Simulation summary

[Stillinger-Weber (force field)] Cd5Se4Te (space group R3m), +0.5% biaxial strain in the (11-20) plane: atomic volume = 29 Å³ per atom
[MACE-MPA-0 (machine-learned potential)] InCr4NiSe8 (space group F-43m, cubic), +0.75% uniaxial deformation along [001]: atomic volume = 21 Å³ per atom
[rVV10] Ni7Ge (space group P-6m2), +1.2% biaxial strain in the (0001) plane: atomic volume = 12 Å³ per atom
[GGA-PBEsol] MgGeZnSe3 (space group P3m1, trigonal): atomic volume = 20 Å³ per atom
[HISS] PbSi4O9 (space group C2, monoclinic): atomic volume = 11 Å³ per atom
[GGA-PBEsol] AgAlTe2 (space group I-42d), +1.5% biaxial strain in the (100) plane: atomic volume = 30 Å³ per atom [expt.: unstrained AgAlTe2 (I-42d): volume = 29.31 Å³/atom (diffraction)]
[r²SCAN] Ga4N3P (space group R3m, rhombohedral), pressurized to 8 GPa: atomic volume = 13 Å³ per atom
[GGA-PBEsol] SrCu2GeS4 (space group I-42m, tetragonal): atomic volume = 20 Å³ per atom [expt.: SrCu2GeS4 (P32): volume = 20.81 Å³/atom (diffraction)]
[GGA-PBEsol] CuGaSnSe4 (space group I-4, tetragonal): atomic volume = 24 Å³ per atom
[mBEEF] NbAu (space group P4/mmm): atomic volume = 17 Å³ per atom
[r²SCAN] CaAu4P2 (space group R-3m, rhombohedral): atomic volume = 19 Å³ per atom
[GGA-PBEsol] BaZnIn (space group C2/m): atomic volume = 28 Å³ per atom
[HSE] Hf2Nb2WC5 (space group R3m, rhombohedral), (0001) in-plane biaxial strain of -0.8%: atomic volume = 11 Å³ per atom
[SCAN] CsNbCl6 (space group F-43m, cubic): atomic volume = 33 Å³ per atom
[GGA-PBEsol] PbZrO3 (space group R-3, rhombohedral): atomic volume = 16 Å³ per atom [expt.: PbZrO3 (Pbam): volume = 14.27 Å³/atom (100 K, diffraction)]
[r²SCAN] FePd3 (space group Pmmn, orthorhombic), parallel spin configuration: atomic volume = 14 Å³ per atom
[BEEF-vdW] Xe (space group P6_3/mmc, hexagonal), pressurized to 1.5 GPa: atomic volume = 56 Å³ per atom
[SOGGA] Hf3Ta2TiN6 (space group P3m1): atomic volume = 11 Å³ per atom
[HISS] Cd2InTaO6 (space group R3, rhombohedral): atomic volume = 12 Å³ per atom
[PET-OMat-S (machine-learned potential)] Sn2Si4C5Ge (space group Pmm2, orthorhombic), pressurized to 10 GPa: atomic volume = 13 Å³ per atom
[GGA-PBEsol] ordered YGa2Al0.5In0.5N4 (space group Amm2, orthorhombic): atomic volume = 13 Å³ per atom
[GGA-PBEsol] HgSnBi2 (space group P4/mmm, tetragonal): atomic volume = 27 Å³ per atom
[HSE] K2TlPO4 (space group Imm2), -0.75% biaxial strain in the (001) plane: atomic volume = 18 Å³ per atom
[TM] ordered CdS0.25Te0.75 (space group P3m1, trigonal): atomic volume = 32 Å³ per atom
[r²SCAN] MoMn3S4 (space group P-43m, cubic) (remark: doubtful): atomic volume = 22 Å³ per atom
[PET-OMat-S (machine-learned potential)] La2Ag4Al3Si (space group P-4m2): atomic volume = 21 Å³ per atom
[LDA] LuGa3 (space group Pm-3m, cubic): atomic volume = 17 Å³ per atom [expt.: volume = 18.11 Å³/atom (diffraction)]
[MACE-MPA-0 (machine-learned potential)] Tl2LiMnH6 (space group P-3m1, trigonal), pressurized to 6 GPa: atomic volume = 10 Å³ per atom
[PET-OMat-S (machine-learned potential)] CaMgGe (space group P-62m, hexagonal), +1.6% uniaxial deformation along [0001]: atomic volume = 24 Å³ per atom
[HSE] C40 MoSi2: atomic volume = 13 Å³ per atom [expt.: MoSi2 (I4/mmm): volume = 13.42 Å³/atom (diffraction)]
[HSE06+D3(BJ)] ordered Hf0.75Zr0.25Se0.75Te1.25 (space group P3m1, trigonal): atomic volume = 26 Å³ per atom
[GFN1-xTB (tight binding)] hcp Ru (space group P6_3/mmc, hexagonal), -0.75% uniaxial deformation along [11-20]: atomic volume = 14 Å³ per atom [expt.: unstrained Ru (P63/mmc): volume = 13.55 Å³/atom (diffraction)]